{"compound": "Rb3Sc2AlSb3H3", "space_group": "R3", "method": "WC", "calculated band gap E_g [eV]": 1.54}
{"compound": "WNi3In2", "space_group": "P4/mmm", "method": "LAK", "calculated band gap E_g [eV]": 0.00}
{"compound": "InAlBP3", "space_group": "Cm", "system": "-1.2% strain applied along the [010] axis", "method": "WC", "calculated band gap E_g [eV]": 0.44}
{"compound": "chalcopyrite AgAlS2", "method": "hybrid DFT (HSE06)", "calculated band gap E_g [eV]": 3.17, "observed": "band gap = 3.19 eV (single crystal, 300 K, thermoreflectance)"}
{"compound": "MnZnSi", "space_group": "P4/nmm", "method": "optB88-vdW", "remark": "not the ground state", "total magnetic moment per atom [Bohr magnetons per atom]": 0.57}
{"compound": "In2GaAlSb4", "space_group": "Cm", "method": "PET-OMAD-S (machine-learned potential)", "θ_D from the mean sound velocity [K]": 221.3}
{"compound": "Ca2InGaN2", "space_group": "P4mm", "system": "pressure: 6 GPa", "method": "DFT-PBEsol", "remark": "without LO-TO splitting", "highest phonon wavenumber at q = 0 (without LO–TO splitting) [cm^-1]": 719}
{"compound": "ScHgZnAl", "space_group": "F-43m", "method": "hybrid DFT (HSE06)", "modulus of rigidity (Hill average) [GPa]": 5.17, "VRH Young's modulus [GPa]": 15.17, "stiffness matrix element C11 [GPa]": 81.49, "stiffness matrix element C12 [GPa]": 80.33, "stiffness matrix element C44 [GPa]": 14.55, "ν (Hill average)": 0.469}
{"compound": "LiScS2", "space_group": "P-3m1", "method": "PET-OMat-S+D3(BJ) (machine-learned potential)", "ΔH_f [eV per atom]": -1.92}
{"compound": "Sc2InN3", "space_group": "Immm", "method": "DFT-PBEsol", "remark": "without LO-TO splitting", "highest phonon wavenumber at q = 0 (without LO–TO splitting) [cm^-1]": 547}
{"compound": "ScAsO3", "space_group": "R3m", "method": "DFT (r2SCAN)", "volume per atom [A^3/atom]": 14.5}
{"compound": "LiSi", "space_group": "P3m1", "method": "vdW-DF-cx", "calculated band gap E_g [eV]": 0.00}